DFT results

cubic TiAuGa (F-43m)
functional: r²SCAN
strongest infrared line: 229 cm-1
strongest infrared line's intensity: 541 km/mol
total infrared intensity: 598 km/mol
highest polar longitudinal frequency: 245 cm-1

In3Se4 (R-3m)
functional: r²SCAN
plasma energy (a): 4.0 eV
plasma energy (c): 1.0 eV

monoclinic TiCl3 (C2/c), 300 K
functional: r2SCAN+U+rVV10
median free path (heat carriers): 15 nm
median speed (heat carriers): 2.1 km/s
median lifetime (heat carriers): 6.2 ps

monoclinic NbOI3 (C2)
functional: r2SCAN+rVV10
mean phonon frequency (Nb): 201 cm-1
mean phonon frequency (O): 405 cm-1
mean phonon frequency (I): 86 cm-1

hexagonal Ba2Zn2Bi2O (P63/mmc)
functional: r2SCAN+SOC
remark: The undoped crystal's own electrons and holes change the coefficient by 10 μV/K or more up to 10¹⁸ per cm³ at 300 K, up to 10¹⁹ at 600 K and up to 10²⁰ at 900 K, and the second set's often at heavier doping and lower temperature too. Those values, of which some even have their sign reversed, hang on the gap, and on giving electrons and holes the same relaxation time. r2SCAN can close a real gap. HSE06 gives these bands a gap of 0.02 eV
undoped carriers of each sign (300 K): 3e+17 per cm³
undoped carriers of each sign (600 K): 2.9e+18 per cm³
undoped carriers of each sign (900 K): 1.1e+19 per cm³

K2Sn2S5 (C2/c), holes
functional: HSE06+SOC
Seebeck coefficient at 900 K (doping 1e+18 per cm³): 744 μV/K
Seebeck coefficient at 900 K (doping 1e+19 per cm³): 546 μV/K
Seebeck coefficient at 900 K (doping 1e+20 per cm³): 349 μV/K
Seebeck coefficient at 900 K (doping 1e+21 per cm³): 162 μV/K

orthorhombic MgTiN2 (Pnma)
functional: HSE06+SOC
undoped conductivity over relaxation time (a, 900 K): 0.00011 ×10¹⁸ per Ω m s
undoped conductivity over relaxation time (b, 900 K): 0.00042 ×10¹⁸ per Ω m s
undoped conductivity over relaxation time (c, 900 K): 9.8e-05 ×10¹⁸ per Ω m s

Sc2AlF9 (P-3m1), electrons
functional: HSE06+SOC
Seebeck coefficient at 600 K (doping 1e+18 per cm³): -876 μV/K
Seebeck coefficient at 600 K (doping 1e+19 per cm³): -678 μV/K
Seebeck coefficient at 600 K (doping 1e+20 per cm³): -480 μV/K
Seebeck coefficient at 600 K (doping 1e+21 per cm³): -281 μV/K

L12 Pt3Zn
functional: r²SCAN
remark: without LO-TO splitting
highest zone-center phonon: 194 cm-1

L12 CrPt3 (Pm-3m), 300 K
functional: r²SCAN
median free path (heat carriers): 17 nm
median speed (heat carriers): 2.0 km/s
median lifetime (heat carriers): 8.4 ps

Na2Cu2TeO6 (C2/m), at 300 K
functional: r²SCAN
median free path (heat carriers): 32 nm
median speed (heat carriers): 3.1 km/s
median lifetime (heat carriers): 8.2 ps

tetragonal BiF4 (I4/mmm)
functional: r2SCAN+rVV10
remark: has imaginary modes; without LO-TO splitting
highest zone-center phonon: 469 cm-1

triclinic MgRu2O8 (P1)
functional: r2SCAN+rVV10
remark: without LO-TO splitting
highest zone-center phonon: 970 cm-1

palmierite-type Sr3V2O8
functional: r²SCAN
calculated band gap: 4.10 eV
observed: band gap 3.45 eV (powder, 295 K, UV-visible diffuse reflectance)

orthorhombic ZrRhSi (Pnma)
functional: r²SCAN
resistivity rise at 300 K: 0.37 % per K
resistivity at 77 K: 11 μΩ cm
resistivity of 8nm wire along best of three axes at 300 K: 75 μΩ cm
current weighted mean free path at 300 K: 2.4 nm
Drude lifetime at 300 K: 7.1 fs
electronic thermal conductivity by Wiedemann Franz at 300 K: 9.9 W/(m K)

CuPt2F12 (P-1), at 300 K
functional: r2SCAN+rVV10
lattice thermal conductivity: 2.1 W/(m K)
isotopically pure lattice thermal conductivity: 2.1 W/(m K)
lattice thermal conductivity in 100 nm grains: 1.7 W/(m K)
lattice thermal diffusivity: 0.75 mm²/s
isochoric heat capacity: 2.82 MJ/(m³ K)
heat capacity weighted anharmonic linewidth percent of frequency: 3.0

Cu2ZnSiSeS3 (Cm)
functional: r²SCAN
mean longitudinal polar phonon: 37 meV

InAl11O17 (P63/mmc)
functional: r²SCAN
mean phonon frequency (In): 48 cm-1
mean phonon frequency (Al): 448 cm-1
mean phonon frequency (O): 521 cm-1

rhombohedral LiBiF6 (R-3), n-type carriers
functional: HSE06+SOC
Seebeck coefficient at 600 K (doping 1e+18 per cm³): -617 μV/K
Seebeck coefficient at 600 K (doping 1e+19 per cm³): -419 μV/K
Seebeck coefficient at 600 K (doping 1e+20 per cm³): -228 μV/K
Seebeck coefficient at 600 K (doping 1e+21 per cm³): -79 μV/K

w-BN (P63mc), 300 K
functional: r²SCAN
lattice thermal conductivity (a): 680 W/(m K)
lattice thermal conductivity (b): 680 W/(m K)
lattice thermal conductivity (c): 620 W/(m K)
observed: BN (h-BN, P63/mmc): thermal conductivity 390 W/(m K) (in the basal plane, 298 K); BN (hexagonal (α-BN), P63/mmc): thermal conductivity 2.9 W/(m K) (along c)

WN2 (P6422)
functional: r²SCAN
volume: 20.7 Å³/atom
observed: WN2 (R-3m): volume 13.18 Å³/atom (diffraction)

orthorhombic Sr5As4 (Cmce), 600 K
functional: r2SCAN+rVV10
lattice thermal conductivity: 0.94 W/(m K)
isotopically pure lattice thermal conductivity: 0.94 W/(m K)
lattice thermal conductivity in 100 nm grains: 0.84 W/(m K)
lattice thermal diffusivity: 0.68 mm²/s
isochoric heat capacity: 1.39 MJ/(m³ K)
heat capacity weighted anharmonic linewidth percent of frequency: 4.9

tetragonal Pt2AuGa (P4/mmm)
functional: r²SCAN
calculated band gap: 0.00 eV

Cu3Mg2SbO6 (R-3c), at 300 K
functional: r²SCAN
lattice thermal conductivity within one 100 nm grain (a): 7.1 W/(m K)
lattice thermal conductivity within one 100 nm grain (b): 7.1 W/(m K)
lattice thermal conductivity within one 100 nm grain (c): 10 W/(m K)